First-principles data

## Cu2SiSeTe2 (Cmc21)
DFT-LDA results
remark: doubtful: it includes the strain energy of another functional's geometry
ΔE_f: -0.08 eV/atom

## Ag2HgBr2I2 (P1)
r2SCAN meta-GGA results
ΔE_f: -0.53 eV/atom

## Zr4S3SeTe4 (P3m1)
rVV10 results
ΔE_f: -1.21 eV/atom

## GaBP2 (Cm)
GGA-PBEsol results
ΔE_f: -0.19 eV/atom

## Sr2Au2GeSi (P4mm)
r2SCAN meta-GGA results
ΔE_f: -0.52 eV/atom

## V2Zn5Pt (C222)
PET-OMat-S (machine-learned potential) results
ΔE_f: -0.08 eV/atom

## fluorite-type CoSi2
HSE06 hybrid DFT results
ΔE_f: -0.32 eV/atom
expt.: formation enthalpy -98.7 kJ/mol (powder, 298 K, Knudsen effusion mass spectrometry)

## Sr2Ir2ZnCd3 (Pm)
r2SCAN+rVV10 results
ΔE_f: -0.17 eV/atom

## TiMo2S4Se2 (P-3m1)
vdW-DF-cx results
remark: doubtful: it includes the strain energy of another functional's geometry
ΔE_f: -1.02 eV/atom

## Pd2Au8InSn (P-1)
optB88-vdW results
remark: doubtful: it includes the strain energy of another functional's geometry
ΔE_f: -0.09 eV/atom

## Cu2IrGa (P4/mmm)
r2SCAN meta-GGA results
ΔE_f: -0.21 eV/atom

## ScZrRh2 (Fm-3m)
GGA-PBEsol results
ΔE_f: -0.88 eV/atom

## Mg4P2O (I4/mmm)
HSE06 hybrid DFT results
ΔE_f: -1.27 eV/atom

## Mg3HgS4 (P-43m)
r2SCAN meta-GGA results
ΔE_f: -1.29 eV/atom

## ScZrP2 (I41/amd)
r2SCAN+SOC results
ΔE_f: -1.65 eV/atom

## Cd2AsAt (I-42d)
HSE06 hybrid DFT results
ΔE_f: -0.49 eV/atom

## Ba2LuAsO6 (Fm-3m)
DFT-LDA results
remark: doubtful: it includes the strain energy of another functional's geometry
ΔE_f: -3.03 eV/atom

## Ga2TeSe (P-6m2)
DFT-LDA results
ΔE_f: -0.39 eV/atom

## ZrSn2S5Se (P3m1)
MACE-MPA-0+D3(BJ) (machine-learned potential) results
ΔE_f: -0.86 eV/atom

## WRu3In2 (P4/mmm)
SCAN+rVV10 results
ΔE_f: 0.00 eV/atom

## NaCuS (P4/nmm)
r2SCAN meta-GGA results
ΔE_f: -0.78 eV/atom

## Pd2AgSn (P4/mmm)
r2SCAN+rVV10 results
ΔE_f: -0.31 eV/atom

## SrYGa4 (F-43m)
DFT-LDA results
ΔE_f: -0.52 eV/atom

## TaNb2Mn (Immm)
r2SCAN+rVV10 results
ΔE_f: 0.01 eV/atom